Computed values

| Crystal | Symmetry | Case | Theory | Remark | Result | measured |
|---|---|---|---|---|---|---|
| LaNi2SnSi | I4mm | In incorporated on the Si sublattice (In_Si), site fraction 1/5 | PET-OMAD-S (machine-learned potential) | - | substitution energy 0.53 eV | - |
| MoSiC2 | P3m1 | Sb substituting for Si (site 2 of 2), 1 in 8 | GGA-PBEsol | - | substitution energy 2.83 eV | - |
| KTlCl2 (10-10) | P-3m1 | film 7.5 angstroms in thickness | HSE06@PBE | - | computed smallest direct gap 4.683 eV | - |
| MgSn5O6 | Pmm2 | sheet, 2 layers | r²SCAN+D3(BJ) | - | mean electron mass 0.52 electron masses | - |
| KNaTaNbO6 | Pmmm | - | r2SCAN meta-GGA | doubtful: it includes the strain energy of another functional's geometry | energy of formation -2.86 eV per atom | - |
| δ′-LiAl3 | - | - | PBE+D3 | - | density of states within about 0.2 eV of the Fermi level 0.307 states/eV per atom; mean Fermi velocity 12.14 10⁵ m/s | - |
| Zn4Te3Se | P-43m | - | PBEsol+D3(BJ) | - | bulk modulus 55 GPa | - |
| TaNbAsP (010) | Imm2 | film 6.9 angstroms in thickness | GGA-PBE | - | density of states within about 0.2 eV of the Fermi level 0.527 states/eV per atom | - |
| MoCo3 | Pm-3m | (111) surface, 6.1 Å film | GGA-PBE | - | work function 5.02 eV | - |
| Ca2N | R-3m | (11-20) surface, 3.6 Å film | DFT-LDA | - | density of states within about 0.2 eV of the Fermi level 0.359 states/eV per atom | - |
| ZrCuSiAs (100) | P4/nmm | film 5.5 angstroms in thickness | PET-OMAD-S (machine-learned potential) | - | surface energy 1.78 J/m² | - |
| ScCuSi | P31m | neutral Cu-on-Si antisite (next to 3 Cu and 6 Sc), 27-atom cell | GGA-PBEsol | - | density of states within about 0.4 eV of the Fermi level 0.384 states/eV per atom | - |
| Ta2SiGe | Pmm2 | neutral vacancy on the Ge sublattice (V_Ge), vs. pure elements, 32 atoms/cell | r2SCAN meta-GGA | - | defect formation energy 2.13 eV | - |
| Fe2Ni | Immm | neutral Fe on the Ni site (Fe_Ni), 27-atom host supercell, Fe-rich regime | GGA-PBEsol | - | defect formation energy 0.50 eV | - |
| NaCl-type SrO | - | - | GGA-PBE | - | volume 17.5 Å³ per atom | volume = 17.18 Å³/atom (diffraction) |
| Ga2AlN3 | P3m1 | Sn incorporated on the Al sublattice (Sn_Al) (site 2 of 2), dopant: Sn, 25% | GGA-PBE | doubtful | net spin moment of the cell 0.156 μB; largest spin moment on one atom 0.041 μB | - |
| Sn2SSe3 | P3m1 | Sb incorporated on the Sn sublattice (Sb_Sn) (next to 6 Se), site fraction 1/8 | SevenNet-l3i5+D3(BJ) (machine-learned potential) | - | substitution energy 0.61 eV | - |
| TaNbC2 | R-3m | O incorporated on the C sublattice (O_C), site fraction 1/14 | MACE-MPA-0 (machine-learned potential) | - | substitution energy -2.35 eV | - |
| NaBiZr2O6 | C2/m | - | SevenNet-l3i5 (machine-learned potential) | - | bulk modulus 41 GPa | - |
| TiPtNiAl3 (010) | Amm2 | film 5.8 angstroms in thickness | GGA-PBEsol | - | surface energy 1.85 J/m² | - |
| In5Ga3Te2Se2S4 | P3m1 | - | PET-OMAD-S+D3(BJ) (machine-learned potential) | - | bulk modulus 37 GPa | - |
| monoclinic ZnWO4 | - | - | MS2 | - | computed widest gap near the Fermi level 2.870 eV; computed gap between filled and empty levels 2.870 eV | - |
| AgCuClBr (11-20) | P3m1 | film 7.9 angstroms in thickness | GGA-PBEsol | - | ionization potential 5.55 eV | - |
| GeSi5 | Cm | neutral vacancy on the Si sublattice (V_Si) (site 4 of 10), 36 atoms per supercell | r2SCAN meta-GGA | - | mean outward shift of the defect site's first shell of neighbours -0.216 Å; largest shift of a host atom 0.397 Å | - |